First-principles data

formula & symmetry & case & experimental value & theory & remark & result \\
\hline
Na3AgS2 & Ibam, orthorhombic & biaxial ε_∥ = +1%, (001) plane & - & PBEsol & - & static k value 7.1 \\
Ca4NSbBr2 & I-4m2, tetragonal & at p = 4 GPa & - & PBE0@PBE & - & calculated energy gap 2.81 eV \\
PtIrSi2 & P21/m & - & - & SevenNet-l3i5 (machine-learned potential) & - & volume per atom 15.1 Å3/atom \\
Zn7GeO8 & Cm & - & - & LDA & doubtful: the gap is so narrow that the bands may be inverted & harmonic mean of the directional hole effective masses 1.736 m0 \\
TaW3N4 & Pmm2, orthorhombic & - & - & PBE & - & density of states N(E) averaged over approximately E_F ± 0.2 eV 0.437 states/eV per atom \\
HfSnO4 & P21/m & - & - & HSE06@PBE & - & calculated smallest direct gap 3.976 eV \\
HfTaGeO6 & Imm2, orthorhombic & - & - & r2SCAN & - & volume per atom 10.2 Å3/atom \\
LaH2Cl & P6/mmm, hexagonal & - & - & PBE & - & volume per atom 21.0 Å3/atom \\
Cs2PNO6 & Pm, monoclinic & - & - & r2SCAN & doubtful: it includes the strain energy of another functional's geometry & enthalpy of formation -1.64 eV atom⁻¹ \\
CdHgSTe & R3m & +3% biaxial strain in the (0001) plane & - & Stillinger-Weber (force field) & - & strain energy E_s 15.02 meV/atom; average in-plane stress (tensile positive) 2.721 GPa \\
ordered W0.5Mo0.5O2 & P-6m2, hexagonal & - & - & r2SCAN+rVV10 & doubtful: it includes the strain energy of another functional's geometry & enthalpy of formation -2.10 eV atom⁻¹ \\
Ti2NbN3 & I4/mmm & +1.2% biaxial strain in the (001) plane & - & optB88-vdW & - & density of states N(E) averaged over approximately E_F ± 0.2 eV 0.442 states/eV per atom \\
carborundum (SiC) & C2/c, monoclinic & - & SiC (R3m): volume 10.33 Å³/atom (diffraction) & GFN1-xTB (tight binding) & - & volume per atom 11.6 Å3/atom \\
HfSnSe4 & P-3m1, trigonal & - & - & r2SCAN+rVV10 & - & calculated energy gap 0.57 eV \\
MgPb & P4/mmm & +1.2% biaxial strain in the (001) plane & - & SevenNet-0 (machine-learned potential) & doubtful: it relaxed to a cell whose proportions differ from the given one's by over 8% & volume per atom 26.7 Å3/atom \\
RuPdNi2Ge4 & Pm, monoclinic & biaxial ε_∥ = +2.25%, (100) plane & - & LDA & - & density of states N(E) averaged over approximately E_F ± 0.2 eV 0.444 states/eV per atom \\
GeSi2N4 & P21/m & -3.6% biaxial strain in the (001) plane, other dimensions held & - & PBEsol & - & calculated energy gap 3.98 eV \\
Hf2Zr2TiSe10 & R-3m & - & - & SevenNet-l3i5 (machine-learned potential) & doubtful: it relaxed to a cell whose proportions differ from the given one's by over 8% & volume per atom 22.3 Å3/atom \\
Ni6Al2BiSb & Pmm2, orthorhombic & - & - & PBEsol & - & density of states N(E) averaged over approximately E_F ± 0.2 eV 0.544 states/eV per atom \\
TiGeN2O & Cc, monoclinic & sheared by +1.5% between the [001] and [100] axes & - & WC & doubtful & electron band mass 2.15 m0 \\
LiAgGeS3 & P21, monoclinic & - & - & r2SCAN & - & mean Li-site bond distance (CN = 4) 2.431 Å \\
CuPt-ordered GaP0.5As0.5 & - & - & - & PBEsol & - & enthalpy of formation -0.35 eV atom⁻¹ \\
iron diselenide (FeSe2) & P63/mmc, hexagonal & - & - & revTPSS & doubtful: it includes the strain energy of another functional's geometry & relative energy E_rel (reference: Pnnm structure) 163.5 meV/atom \\
Au2Ga2SbBi3 & Pm, monoclinic & - & - & PBEsol & - & mean Au-site bond distance (CN = 12) 3.235 Å \\
NaCdSb & Pnma, orthorhombic & biaxial ε_∥ = -0.8%, (001) plane & - & PBEsol & without LO-TO splitting & top zone-centre optical mode 156 cm-1 \\
ferroelectric LiTaO3 & R3c & +1.2% biaxial strain in the (0001) plane & - & PBE & doubtful & electron band mass 1.00 m0 \\
SrGe2O5 & P-1, triclinic & - & - & r2SCAN & - & calculated smallest direct gap 3.138 eV \\
CoPtGeSi & Pmn21, orthorhombic & - & - & r2SCAN & - & density of states N(E) averaged over approximately E_F ± 0.2 eV 0.175 states/eV per atom \\
Na2FBr & Pmmn, orthorhombic & biaxial ε_∥ = -0.8%, (100) plane & - & PBE & - & volume per atom 20.0 Å3/atom \\
In2GaPSb2 & I-4m2, tetragonal & - & - & PET-OMAD-S (machine-learned potential) & - & enthalpy of formation -0.11 eV atom⁻¹ \\
LaGdV2O6 & P4/mmm, tetragonal & - & - & r2SCAN & not the ground state & max. atomic spin moment m_s 6.959 μB \\
AsIn3O6 & R3, rhombohedral & - & - & SevenNet-0 (machine-learned potential) & - & Hill shear modulus 24.11 GPa; Hill Young's modulus E_H 66.84 GPa; second-order elastic constant C11 169.8 GPa; second-order elastic constant C12 121.5 GPa; second-order elastic constant C13 62.28 GPa; second-order elastic constant C33 107.7 GPa \\